Calculated properties

Q: What does PBEsol give for Ag$_{2}$SbScSe$_{4}$ [Ama2] (lattice parameters set to Ag$_{2}$SbGaSe$_{4}$ values)?
A: The calculated smallest direct gap is 0.697 eV.

Q: What does rev-vdW-DF2 give for CB$_{4}$Cl$_{6}$O [R3m] (external pressure of 0.5 GPa)?
A: The calculated smallest direct gap is 3.987 eV.

Task: estimate the MGGAC result for gallium scandium nitride (Ga$_{5}$ScN$_{6}$) [Pmm2].
Answer: calculated smallest direct gap 2.637 eV

Q: What does LAK give for C$_{5}$H$_{3}$I$_{2}$N [Fmm2] (+0.75% [100] uniaxial strain)?
A: The calculated smallest direct gap is 3.786 eV.

Task: estimate the GLLB-SC result for S [Pnnm] (external pressure of 3 GPa).
Answer: calculated smallest direct gap 3.153 eV

Q: What does GFN1-xTB (tight binding) give for magnesium molybdenum sulfide (MgMo$_{5}$S$_{8}$) [F$\bar{4}$3m] (remark: doubtful: the gap is so narrow that the bands may be crossed or inverted)?
A: The calculated smallest direct gap is 0.128 eV.

Q: What does HSE06 give for strontium barium oxide (SrBaO$_{4}$) [C2] (lattice parameters set to SrCaO$_{4}$ values)?
A: The calculated smallest direct gap is 5.399 eV.

Q: What does GW (G₀W₀@PBE) give for AgNCO [P2$_{1}$/m] (external pressure of 3 GPa)?
A: The calculated smallest direct gap is 4.874 eV.

Q: What does TASK give for lanthanum tin lead oxide (La$_{4}$SnPbO$_{10}$) [P2/m] (+4.5% [010] uniaxial strain)?
A: The calculated smallest direct gap is 1.995 eV.

Q: What does HSE12s give for MgCd3O4 [Pmmm] (+3% biaxial strain in the (001) plane, other dimensions held)?
A: The calculated smallest direct gap is 1.502 eV.

Q: What does LDA give for tin sulfide (Sn$_{2}$S$_{3}$) [R$\bar{3}$m] (remark: doubtful: the gap is so narrow that the bands may be crossed or inverted)?
A: The calculated smallest direct gap is 0.437 eV.

Q: What does LDA give for ZnInPTe [R3m]?
A: The calculated smallest direct gap is 0.516 eV.

Q: What does M05-2X give for Sr$_{4}$Ag$_{4}$AsPBi$_{2}$ [P3m1] (remark: doubtful)?
A: The calculated smallest direct gap is 2.183 eV.

Q: What does HSE06 give for rock-salt ScN [Fm$\bar{3}$m] (ε$_{biax}$ = -0.75% in the (110) plane)?
A: The calculated smallest direct gap is 1.924 eV, the strain-induced change in total energy is 2.053 meV/atom and the mean in-plane stress σ$_{∥}$ (positive = tensile) is -3.926 GPa.
As measured, unstrained ScN (rock-salt, Fm-3m) has a smallest direct gap of 2.1 eV.

Task: estimate the HSE06@PBE result for Cd$_{4}$SSe$_{2}$Te [Pmm2] (external pressure of 2 GPa).
Answer: calculated smallest direct gap 1.163 eV

Task: estimate the r²SCAN-L result for PbH$_{3}$Br [Cmc2$_{1}$] (external pressure of 5 GPa).
Answer: calculated smallest direct gap 3.122 eV

Task: estimate the evGW@r²SCAN result for Ca3SiO [Imma] (-2% uniaxial strain along [100]).
Answer: calculated smallest direct gap 0.892 eV
When unstrained Ca3SiO (Imma) is measured, the band gap is 0.87 eV (powder, diffuse reflectance).

Q: What does B1WC give for InB2N3 [P63/m]?
A: The calculated smallest direct gap is 3.132 eV.

Q: What does SG4 give for RbHgNO$_{3}$Cl$_{2}$ [P6$_{3}$/mmc] (remark: doubtful: it relaxed to a cell whose proportions differ from the given one's by over 8%)?
A: The calculated smallest direct gap is 2.952 eV.

Task: estimate the HSE06 result for indium gallium aluminum antimonide (InGa$_{3}$Al$_{4}$Sb$_{8}$) [R3m].
Answer: calculated smallest direct gap 0.908 eV

Task: estimate the r²SCAN+D3(BJ) result for TiBr$_{2}$I$_{2}$ [Cmmm] (under +5.4% shear between [001] and [100]).
Answer: calculated smallest direct gap 0.455 eV

Q: What does revM11 give for yttrium sulfide (YS$_{2}$) [C2/m]?
A: The calculated smallest direct gap is 8.050 eV.

Task: estimate the PBEsol+U result for yttrium scandium copper oxide (YScCu$_{2}$O$_{4}$) [P$\bar{3}$m1] (-3.6% (0001) biaxial strain, out-of-plane dimension fixed).
Answer: calculated smallest direct gap 2.755 eV

Task: estimate the r²SCANh result for Na2LaSbTe3S [Pm].
Answer: calculated smallest direct gap 2.154 eV